compound & space group & system & theory & remark & result & measured \\
\hline
BaPd2Ag4 & I4/mmm & (100) surface, 3.5 Å film & DFT-LDA & - & DOS within ~0.2 eV of E$_{F}$ 0.766 states/eV per atom & - \\
Cr1 W2(001) slab & #63 & d$_{slab}$ = 6.5 Å & DFT-LDA & - & DOS within ~0.2 eV of E$_{F}$ 1.042 states/eV per atom & - \\
Pd2 Y3 Zn1 & #123 & - & AM05 & - & DOS within ~0.4 eV of E$_{F}$ 0.715 states/eV per atom & - \\
Co5 Zr1 & #216 & neutral Zr vacancy, supercell size: 24 atoms & PBEsol+DMFT & - & largest paramagnetic-state d-shell local moment at long times 1.551 μ_B; maximum instantaneous local moment of a d shell 1.865 μ_B & - \\
ScCoTiSi2 & C2/m & Mn substituting for Co, 1 in 6 & r2SCAN meta-GGA & - & lattice constant a 9.537 Å; cell length b 3.882 Å; unit cell dimension c 9.215 Å; ⟨d$_{NN}$⟩ (dopant site, 4-fold coordination) 2.273 Å; ΔV$_{atom}$/V$_{atom}$ 0.464 % & - \\
Mg1 Mo1 Pd6 & #123 & - & DFT (PBEsol) & - & DOS within ~0.4 eV of E$_{F}$ 0.592 states/eV per atom & - \\
Al3 Ru1 & #136 & - & r2SCAN meta-GGA & - & median ħω of optical transitions 3.114 eV & - \\
PH4Br & P4/nmm & sheet, 3 layers & rVV10 & - & energy of cleavage 1.0 J/m^2 & - \\
Mn4IrCoSi2 & P-4m2 & Rh substituting for Ir, 1 in 4 & DFT (PBEsol) & - & lattice constant a 3.999 Å; unit cell dimension c 5.655 Å; ⟨d$_{NN}$⟩ (dopant site, 8-fold coordination) 2.479 Å; ΔV$_{atom}$/V$_{atom}$ -0.181 % & - \\
Cr1 S6 Ta2 & #162 & - & r2SCAN+D3(BJ) & - & calculated density 5.795 g/cm³; avg. NN distance r$_{NN}$ 2.414 Å; lattice constant a 5.852 Å; unit cell dimension c 5.857 Å; mean separation ⟨d⟩ between tantalum and its 6 closest neighbors 2.450 Å; mean separation ⟨d⟩ between chromium and its 6 closest neighbors 2.403 Å & - \\
Ir1 Mg4 Rh1 Sn2 & #187 & neutral Rh on the Mg site (next to 1 Ir, 4 Mg, 3 Rh and 3 Sn), supercell size: 32 atoms & BEEF-vdW & - & DOS within ~0.4 eV of E$_{F}$ 0.429 states/eV per atom & - \\
Ca2 Co1 O3 & #71 & - & CHGNet 0.3.0 (machine-learned potential) & - & volume 13 Å³/atom & Ca2 Co1 O3 (Cm): volume 19.71 Å³/atom (diffraction) \\
Ga5 In1 S2 Te4 & #8 & two-dimensional structure, 1 monolayer & DFT-LDA & doubtful & ionization potential (IP) 5.5 eV & - \\
Al1 Ba1 Pd2 & #59 & - & r2SCAN meta-GGA & - & volume 24 Å³/atom & - \\
C4 Cr2 Nb1 Ta1(11$\bar{2}$0) slab & #166 & d$_{slab}$ = 4.6 Å & r2SCAN+rVV10 & - & DOS within ~0.2 eV of E$_{F}$ 0.488 states/eV per atom; spin polarization near E$_{F}$ 27.78 %; maximum local spin moment 1.789 μ_B & - \\
CdZn5S2Se4 & P3m1 & neutral S vacancy (next to 3 Cd and 1 Zn), 36-atom cell & DFT (PBEsol) & - & computed maximum gap around the Fermi energy 1.215 eV; computed energy of the lowest unoccupied state relative to the highest occupied state 1.215 eV & - \\
O3 Sr1 Zr1 & #15 & - & HSE06 hybrid DFT & - & computed energy band gap 5.8 eV & - \\
Au4 Ba2 Cu1 Sb3 & #115 & - & DFT (PBEsol) & - & volume 24 Å³/atom & - \\
Mn1 Pt2 Sc1 & #123 & neutral Mn on the Sc site, supercell size: 32 atoms & r2SCAN+rVV10 & - & DOS within ~0.4 eV of E$_{F}$ 0.308 states/eV per atom; spin polarization near E$_{F}$ -56.64 %; total spin moment m$_{s}$ of the cell 37.27 μ_B; maximum local spin moment 4.231 μ_B & - \\
Cr6 P4 Ti1 & #187 & - & DFT (PBEsol) & - & ΔH$_{f}$ -0.6 eV/atom & - \\
Ge1 Si1 W1 & #107 & - & r2SCAN meta-GGA & - & DOS within ~0.4 eV of E$_{F}$ 0.162 states/eV per atom & - \\
Al2 Fe1 & #227 & - & HSE06 hybrid DFT & - & DOS within ~0.4 eV of E$_{F}$ 0.307 states/eV per atom & - \\
Cu1 Sc1 Sr1 Te3 & #63 & neutral Cu vacancy, supercell size: 36 atoms & r2SCAN meta-GGA & - & mean radial displacement of the defect's first coordination shell (positive outward) 0.017 Å; max. displacement of host atoms 0.076 Å & - \\
Mo2 S7 Se1 V2 & #1 & Sb incorporated on the S sublattice (site 1 of 7), 1 in every 14 substituted & r2SCAN+D3(BJ) & - & substitution energy 2.3 eV & - \\
Cl5 Cs2 Tl3(010) slab & #12 & d$_{slab}$ = 4.6 Å & HSE06 hybrid DFT & - & specific surface energy 0.1 J/m^2 & - \\
Ag3 La1 Sb2 & #164 & - & HISS & - & computed energy band gap 0.2 eV & - \\
Co(11$\bar{2}$0) slab & #191 & d$_{slab}$ = 9.7 Å & DFT (PBEsol) & - & DOS within ~0.2 eV of E$_{F}$ 0.966 states/eV per atom; spin polarization near E$_{F}$ -64.85 %; maximum local spin moment 1.835 μ_B & - \\
Al3 As2 Ga3 N4 & #156 & neutral Ga vacancy (next to 4 N), 36-atom host supercell, chemical potentials taken from the elemental phases & PET-OMat-S (machine-learned potential) & - & energy of formation 1.2 eV & - \\
Ba3 Mg2 O14 Si4 Sr1 & #8 & - & r2SCAN meta-GGA & - & mixing energy relative to Ba$_{2}$MgSi$_{2}$O$_{7}$ and Sr$_{2}$MgSi$_{2}$O$_{7}$ in the P$\bar{4}$21m structure 1.248 meV/atom & - \\
Cu1 Ir2 Sc3(110) slab & #123 & d$_{slab}$ = 6.7 Å & DFT (PBEsol) & - & E$_{vac}$ − E$_{F}$ 4.0 eV & - \\
Li10CuAgO8 & C2/m & - & N12-SX & - & computed energy band gap 3.1 eV & - \\
Ca1 Ga1 Ir1 Sn1 & #36 & - & DFT (PBEsol) & - & lowest ω$_{opt}$(Γ) (< 0 if imaginary) 80.36 cm-1 & - \\